formula & symmetry & method & volume [Å3/atom] & measured \\
\hline
WB & Cmcm & r2SCAN meta-GGA & 10 & WB (I41/amd): volume 10.27 Å³/atom (diffraction) \\
MgCu2K3F9 & P4/nbm & r2SCAN meta-GGA & 13 & - \\
Zn7HgSe4S4 & P-42m & r2SCAN meta-GGA & 22 & - \\
TlBa2Sr2V3O12 & P21/m & r2SCAN meta-GGA & 18 & - \\